{"compound": "indium gallium aluminum antimonide InGaAl₃Sb₅", "space_group": "R3m", "system": "(0001) in-plane biaxial strain of -1.5%", "method": "HSE06", "calculated band gap Eg [eV]": 1.05}
{"compound": "Ca-Sc-Al compound CaScAl₆", "space_group": "P4/mmm", "method": "PET-OMat-S (machine-learned potential)", "formation energy per atom [eV atom⁻¹]": -0.29}
{"compound": "titanium dioxide", "space_group": "P6₂22", "system": "P3221 before optimization", "method": "r²SCAN", "density [g/cm^3]": 2.233, "average nearest-neighbor distance [Å]": 1.812, "cell parameter a [Å]": 5.720, "c [Å]": 6.286, "closest interatomic contact involving titanium [Å]": 1.812, "observed": "TiO2 (tetragonal): density 4.26 g/cm³ (colourless tetragonal form)"}
{"compound": "YPt2Ge2", "space_group": "P4/nmm", "system": "on the lattice of UPt2Ge2", "method": "LDA+SOC", "calculated band gap Eg [eV]": 0.00}
{"compound": "Cd₃MgSSe₃", "space_group": "P3m1", "system": "(0001) in-plane biaxial strain of -3%", "method": "SevenNet-0 (machine-learned potential)", "volume [Å^3/atom]": 27.3}
{"compound": "C₂Hf₄MoN₃", "space_group": "I4mm", "method": "OFR2", "volume [Å^3/atom]": 11.4}
{"compound": "S₂Se₂TiW", "space_group": "P3̄m1", "method": "r2SCAN+D3(BJ)", "bulk modulus K [GPa]": 52}
{"compound": "magnesium titanium oxide MgTi₂O₄", "space_group": "Cmcm", "system": "(001) in-plane biaxial strain of +1.5%", "method": "MS-B86bl", "mean density of states in a window of roughly ±0.4 eV centred on EF [states/eV per atom]": 0.436}
{"compound": "K4Na2PBi", "space_group": "P-6m2", "method": "PBEsol", "bulk modulus K [GPa]": 16}
{"compound": "Ag2CdSiSe4", "space_group": "I-42m", "method": "MS0", "remark": "doubtful", "directionally averaged hole effective mass (harmonic mean) [m_0]": 0.741}
{"compound": "PdNi2InSb", "space_group": "P3m1", "system": "+3% biaxial strain in the (0001) plane", "method": "LAK", "mean density of states in a window of roughly ±0.2 eV centred on EF [states/eV per atom]": 0.517}
{"compound": "SSe₃SnZr", "system": "sheet, uniaxially strained in-plane by +2%, normal to a shortest lattice vector", "method": "r²SCAN", "elastic strain energy [meV/atom]": 0.574, "σ2D (uniaxial, tensile positive) [N/m]": 0.372}
{"compound": "AuCl3", "space_group": "P21/c", "system": "+1% biaxial strain in the (001) plane", "method": "HSE06+D3", "volume [Å^3/atom]": 28.7, "observed": "unstrained AuCl3 (P21/c): volume 26.81 Å³/atom (diffraction)"}
{"compound": "lanthanum scandium bismuth antimonide La₃ScBiSb₃", "space_group": "Amm2", "system": "fixed La₃YBiSb₃ cell", "method": "LAK", "mean density of states in a window of roughly ±0.2 eV centred on EF [states/eV per atom]": 0.099}
{"compound": "iron scandium oxide Fe₂ScO", "space_group": "I4₁/amd", "system": "fixed Fe₂InO cell", "method": "PBEsol", "average nearest-neighbor distance [Å]": 2.112, "average nearest-neighbor distance at the 20-coordinate Sc site [Å]": 3.304}
{"compound": "1T-CCl₂Gd₂", "method": "PET-OMat-S+D3(BJ) (machine-learned potential)", "volume [Å^3/atom]": 22.0, "observed": "volume 23.20 Å³/atom (diffraction)"}
{"compound": "vanadium aluminum carbide MAX phase", "system": "(101̄0) in-plane biaxial strain of +2.25%", "method": "r²SCAN", "mean density of states in a window of roughly ±0.2 eV centred on EF [states/eV per atom]": 0.567, "elastic strain energy [meV/atom]": 14.07, "average of the two in-plane principal stresses (tension taken as positive) [GPa]": 8.174}
{"compound": "Sc-Fe-Pd compound Sc₄Fe₃Pd", "space_group": "Cmmm", "system": "fixed Sc₄Ru₃Pd cell", "method": "r²SCAN", "net magnetic moment μ [μB per atom]": 0.50}
{"compound": "Cd₆FNSiSn", "space_group": "F4̄3m", "method": "LDA", "lowest zone-centre optic mode frequency (negative when imaginary) [1/cm]": -78.12}
{"compound": "silicon", "space_group": "C2/m", "system": "(010) in-plane biaxial strain of +2.4%", "method": "HSE06", "me* [m_0]": 0.28, "observed": "unstrained Si (phase not stated): electron mass 0.19 m_e (smallest effective mass)"}
{"compound": "nickel silver sulfide Ni₂AgS₄", "space_group": "P2/m", "system": "at 3 gigapascals", "method": "r²SCAN", "maximum distance from S to its first-shell neighbors [Å]": 2.743, "volume strain εV [%]": -3.252}
{"compound": "krypton", "space_group": "Im3̄m", "method": "SCAN", "calculated lowest direct bandgap [eV]": 8.011, "observed": "Kr (solid, Fm-3m): band gap 11.7 eV"}
{"compound": "GeSe₃Ti", "space_group": "R3̄", "system": "at 3 gigapascals", "method": "HSE06+D3(BJ)", "remark": "doubtful: a missing or small moment may come from starting with too little spin, or none", "max. atomic spin moment ms [Bohr magnetons]": 0.004}
{"compound": "La-Y-Ni-Ga compound LaYNi₄Ga₂", "space_group": "P6̄m2", "method": "SevenNet-0 (machine-learned potential)", "elastic constant C44 [GPa]": 20.06, "ν (Hill average)": 0.345, "polycrystalline P-wave velocity [km s⁻¹]": 3.868, "aggregate shear-wave velocity VS [km s⁻¹]": 1.880, "Debye temperature (elastic) [K]": 242.6}
{"compound": "MgS₃Si", "space_group": "C2/c", "method": "r²SCAN", "calculated band gap Eg [eV]": 2.57}
{"compound": "C₃₀H₂₀OTe", "space_group": "P1̄", "method": "r2SCAN+D3(BJ)", "volume [Å^3/atom]": 10.0}
{"compound": "Ba₂O₂Se₂Zr", "space_group": "I4/mmm", "method": "SevenNet-0 (machine-learned potential)", "formation energy per atom [eV atom⁻¹]": -2.47}
{"compound": "Ba-Mg-Cu compound Ba₆MgCu", "space_group": "I4/mmm", "method": "PET-OMat-S (machine-learned potential)", "formation energy per atom [eV atom⁻¹]": 0.04}
{"compound": "C₂H₆Zn", "space_group": "P2₁/c", "method": "r2SCAN+D3(BJ)", "me* [m_0]": 0.63}
{"compound": "full-Heusler Co₂FeSi", "method": "vdW-DF", "net magnetic moment μ [μB per atom]": 1.35, "observed": "saturation moment per atom 1.492 μB (L2_1 Heusler, 5 K, SQUID magnetometry)"}
{"compound": "strontium cadmium nitride SrCd₂N₂", "space_group": "P3̄m1", "method": "vdW-DF3-opt2", "lowest zone-centre optic mode frequency (negative when imaginary) [1/cm]": 101.8}
{"compound": "Ba₂BiLi₂Sb", "space_group": "P6̄m2", "system": "sheared by +4.5% between the [0001] and [112̄0] axes", "method": "LDA", "calculated lowest direct bandgap [eV]": 0.650}